Simulation summary

According to SCAN, AgRhS2 (space group R3m) has a V/N of 18 Å³ per atom. At the PET-MAD-S 1.6 (machine-learned potential) level, Au3In (space group Pmmn) (-1% uniaxial strain along [001]) shows a V/N of 19 Å³ per atom. Measurements on unstrained Au3In (Pmmn) find a volume of 17.98 Å³/atom (diffraction). At the EAM (force field) level, the Mg-Fe-Pt compound MgFePt$_{2}$ (space group P4/mmm) (remark: doubtful: it relaxed to a cell whose proportions differ from the given one's by over 8%) shows a V/N of 15 Å³ per atom. At the MACE-MPA-0 (machine-learned potential) level, HfTi2SiO8 (space group Imm2) shows a V/N of 10 Å³ per atom. According to DFT (PBEsol), VPd3 (space group P4/mmm) has a V/N of 14 Å³ per atom. Experiment gives VPd3 (I4/mmm) a volume of 14.34 Å³/atom (diffraction). According to rMS-RPBEl, MgTi$_{2}$C (magnesium titanium carbide) (space group R3m) has a V/N of 16 Å³ per atom. At the BEEF-vdW level, NbS$_{2}$Se$_{2}$W (space group P$\bar{6}$m2) shows a V/N of 22 Å³ per atom. According to DFT-LDA, ClLaSe (space group Pmmn) has a V/N of 28 Å³ per atom.